Calculated properties

1. Ti3AlN [Pm-3m], +2% uniaxial strain along [110]: PBEsol (remark: doubtful) E_strain 1.738 meV/atom
2. Mn₂Fe₂PdNi₃ [P4mm, #99]: PBEsol N(E) within ~0.2 eV of EF 0.792 states/eV per atom, spin polarization near EF -42.40 %, maximum local spin moment 3.442 μB
3. InBN₂ [P3m1, #156]: PBEsol (remark: doubtful) average electronic part of the relative permittivity 8.026, static refractive index n(0) averaged over directions 2.833
4. ScNb₂VB₄ [P1, #1], P1 order with 59% unlike pairs: PBE atomic volume 11.2 Å³/atom
5. Al₄TeSe₂S [P3m1, #156]: r2SCAN+D3(BJ) (remark: doubtful: it includes the strain energy of another functional's geometry) enthalpy of formation -0.73 eV per atom
6. Ti3V2C2N3 [R3m]: r2SCAN atomic volume 9.3 Å³/atom
7. Pb₂SeTe [Pm, #6], -3% biaxial strain in the (010) plane: r2SCAN calculated minimum direct band gap 0.592 eV [expt.: unstrained PbSe0.5Te0.5 (alloy, Fm-3m): band gap 0.3 eV (300 K, optical gap)]
8. BiSbSe₂Te, isolated sheet, +1% biaxial strain in its plane: optB86b-vdW electron affinity (EA) 5.06 eV